VWCN (R3m)
functional: DFT-r2SCAN
average volume per atom: 9.8 Å³ per atom

antifluorite Mg2Sn (Fm-3m)
functional: DFT (LDA)
average volume per atom: 25.1 Å³ per atom
observed: volume 25.73 Å³/atom (diffraction)

AlBAsSb (Pmm2)
functional: DFT-r2SCAN
average volume per atom: 20.8 Å³ per atom

Pt2Ge (P6_3/mmc)
functional: DFT-PBE
average volume per atom: 16.0 Å³ per atom

ReO3-type aluminium trifluoride, -1% biaxial strain in the (001) plane
functional: DFT (LDA)
average volume per atom: 11.2 Å³ per atom
observed: unstrained AlF3 (R-3c): volume 10.92 Å³/atom (diffraction)

wurtzite magnesium telluride, started as Cmc21
functional: PET-OMat-S+D3(BJ) (machine-learned potential)
average volume per atom: 33.0 Å³ per atom
observed: volume 33.00 Å³/atom (diffraction)

orthorhombic tridymite (silicon(IV) oxide) (C222_1), -1% biaxial strain in the (001) plane
functional: BKS (force field)
average volume per atom: 14.5 Å³ per atom
observed: unstrained SiO2 (C2221): volume 15.08 Å³/atom (diffraction)

dihafnium nitride (P4_2/mnm)
functional: PET-OMat-S (machine-learned potential)
average volume per atom: 15.5 Å³ per atom

CdHg2Te3 (P3m1)
functional: Stillinger-Weber (force field)
average volume per atom: 33.8 Å³ per atom

Co3Ni4Cu3 (P3m1), -3% biaxial strain in the (0001) plane
functional: DFT-PBEsol
average volume per atom: 10.2 Å³ per atom

orthorhombic platinum monosilicide, at 3 GPa
functional: DFT-PBEsol
average volume per atom: 14.7 Å³ per atom
observed: PtSi (Pnma) at ambient pressure: volume 14.79 Å³/atom (diffraction)

trigermanium tetranitride (I-43d)
functional: DFT-PBE
average volume per atom: 11.8 Å³ per atom